First-principles data

- Mo4Se5S3 (space group Cm), 2D sheet, 2 layers: rev-vdW-DF2 (remark: doubtful) ionization potential 5.32 eV
- beta-GaSe (space group P63/mmc), sheet, 1 layer: DFT-HSE06 ionization potential 6.34 eV [experiment: GaSe (P-6m2): ionisation energy = 5.4 eV (ultraviolet photoemission in ultrahigh vacuum)]
- K4HfCS6 (space group Imm2), (010) surface plane, 5.7 Å film: DFT-PBEsol ionization potential 4.07 eV
- ilmenite NiTiO3, (0001) surface plane, 18.1 Å film: DFT-r2SCAN (remark: not the ground state) ionization potential 7.48 eV
- AuCrO2 (space group R-3m), (11-20) surface plane, 4.6 Å film: vdW-DF-C09 ionization potential 4.52 eV
- Na4OBr2 (space group I4/mmm), (001) surface plane, 7.3 Å film: DFT (LDA) ionization potential 4.54 eV
- InN, thin film exposing the (110) face, about 11 Å thick, with Al for the outermost In: DFT-PBEsol ionization potential 5.31 eV
- SnGeS4, neutral tin vacancy in a sheet, 24-atom cell: DFT-PBE ionization potential 5.84 eV
- GeSiO4 (space group Cmmm), (100) surface, 15.3 Å film: DFT-PBEsol ionization potential 7.97 eV
- hexagonal CdS, (11-20) surface plane, 6.2 Å film: DFT-PBE ionization potential 6.06 eV [experiment: CdS (P63mc): ionisation energy = 7.26 eV (photoemission)]
- BaSiN2 (space group Cmce), (001) surface plane, 3.8 Å film: DFT-PBE ionization potential 2.59 eV
- ScCdInO4 (space group R3m), (11-20) surface plane, 6.8 Å film: PBE0 ionization potential 6.86 eV
- Cd2HgS2Se (space group Cm), (010) surface plane, 8.3 Å film: DFT-PBE ionization potential 5.80 eV
- Ge3Si (space group R3m), (11-20) surface plane, 4.0 Å film, hydrogen-capped: DFT-r2SCAN ionization potential 5.08 eV
- Sn3SSe5, 2D sheet: DFT-r2SCAN (remark: doubtful) ionization potential 6.33 eV
- CsNa2BO3, thin film exposing the (100) face, about 9 Å thick, with Se for the outermost O: DFT-r2SCAN ionization potential 3.52 eV